We ran r²SCAN on La6Mg2CoIr (space group I4/m) and found that its volume is 33.4 Å³/atom.
When Mn3Rh2Pt (space group P-3m1) is calculated with r²SCAN, the volume is 14.3 Å³/atom.
When Cs3Ag2YF9 (space group P-3m1) is calculated with r²SCAN, the volume is 18.7 Å³/atom.
When PHS2 (space group Pna21) is calculated with r²SCAN+rVV10, the volume is 19.5 Å³/atom.
When Y2CoRhAl (space group Imm2) is calculated with r²SCAN, the volume is 19.4 Å³/atom.
When Rb2U3IrO12 (space group R-3m) is calculated with r²SCAN, the volume is 17.9 Å³/atom.
When SmZnSn (space group P63/mmc) is calculated with r²SCAN, the volume is 24.0 Å³/atom.
When Ba3EuBr8 (space group I4/mmm) is calculated with r²SCAN+rVV10, the volume is 36.2 Å³/atom.
When SrGaTeO5 (space group C2/c) is calculated with r²SCAN, the volume is 14.1 Å³/atom.
We ran r²SCAN+rVV10 on C11H10Cl2N2O4 (space group P-1) and found that its volume is 10.5 Å³/atom.
We ran r²SCAN on Ni3PtCu (space group C2/m) and found that its volume is 11.9 Å³/atom.
When CuFeAlO4 (space group P4122) is calculated with r²SCAN+U, the volume is 10.0 Å³/atom.
We ran r²SCAN on MnPd6Sn (space group P4/mmm) and found that its volume is 15.4 Å³/atom.
When NbRh2Zn (space group Pmmn) is calculated with r²SCAN, the volume is 14.6 Å³/atom.
We ran r²SCAN on Y6GaSi2 (space group Immm) and found that its volume is 25.8 Å³/atom.
We ran r²SCAN on CaTiIrO6 (space group P-31c) and found that its volume is 12.6 Å³/atom.
We ran r²SCAN+U on FeCr2TiO6 (space group P1) and found that its volume is 10.1 Å³/atom.
When K2Be(SeO4)2·2H2O (space group P21/c) is calculated with r²SCAN, the volume is 13.3 Å³/atom.
When Ag2ZrSeS2 (space group C2/m) is calculated with r²SCAN, the volume is 22.9 Å³/atom.
When Li2UPuBr8 (space group P2/m) is calculated with r²SCAN+U, the volume is 32.0 Å³/atom.
We ran r²SCAN on CaPt3P (space group I4mm) and found that its volume is 17.4 Å³/atom.
We ran r²SCAN on Ba6Pt2Se (space group R3) and found that its volume is 46.3 Å³/atom.
We ran r²SCAN on Rh4Pb5 (space group Fmmm) and found that its volume is 21.2 Å³/atom. In experiments on it, the volume is 20.69 Å³/atom (diffraction).
We ran r²SCAN on CoAl2 (space group I4/mmm) and found that its volume is 12.8 Å³/atom.
We ran r²SCAN on La6CoIr2Au (space group R3) and found that its volume is 30.4 Å³/atom.
We ran r²SCAN+rVV10 on C11H9BrO4 (space group P21) and found that its volume is 9.8 Å³/atom.
When La2PtSe (space group P63/mmc) is calculated with r²SCAN+rVV10, the volume is 28.4 Å³/atom.
We ran r²SCAN on MgAg14Sn (space group P4/mmm) and found that its volume is 17.7 Å³/atom.
When CsCuFe2I8 (space group C2/m) is calculated with r²SCAN+U+rVV10, the volume is 40.1 Å³/atom.
We ran r²SCAN on Zr3InN (space group Pmmm) and found that its volume is 18.7 Å³/atom.
We ran r²SCAN on CsCr3Se3 (space group P63/m) and found that its volume is 26.1 Å³/atom.
When CaMo3O(PO4)3 (space group P21/m) is calculated with r²SCAN+U, the volume is 13.0 Å³/atom.